| formula | symmetry | functional | remark | energy of formation [eV/atom] | expt. |
|---|---|---|---|---|---|
| In2PAs | Pm | revPBE | doubtful: it includes the strain energy of another functional's geometry | -0.22 | - |
| W$_2$MoC$_2$Si | Amm2 | PBE | - | -0.03 | - |
| Bi2O2Se | R-3m | PBE+D3 | - | -0.73 | Bi2O2Se (I4/mmm): formation enthalpy -0.9072 eV/atom (298 K, temperature dependence of measured decomposition pressure) |
| ScYAlN$_3$ | P3m1 | SCAN | doubtful: it includes the strain energy of another functional's geometry | -1.70 | - |
| ordered Sn$_{0.8}$Ge$_{0.2}$S$_{0.6}$Te$_{0.4}$ | R3m | PBEsol | doubtful: it includes the strain energy of another functional's geometry | -0.31 | - |
| NbTi$_3$Si$_4$ | Pmmm | PET-OMat-S (machine-learned potential) | - | -0.49 | - |
| YSc2GaN4 | P4/mmm | r2SCAN | - | -1.57 | - |
| MoGeC$_2$ | P3m1 | PET-OMAD-S (machine-learned potential) | - | 0.53 | - |
| Tm$_6$Ni$_7$Ga$_{16}$ | Fm$\bar{3}$m | PBE | - | -0.51 | - |
| GaBSb$_2$ | R3m | r2SCAN | - | 0.22 | - |
| ordered SrTi$_{0.5}$Hf$_{0.5}$O$_3$ | Amm2 | revPBE | doubtful: it includes the strain energy of another functional's geometry | -3.08 | - |
| Re$_3$MoS$_4$Se$_4$ | Pm | r2SCAN+rVV10 | doubtful: it includes the strain energy of another functional's geometry | -0.48 | - |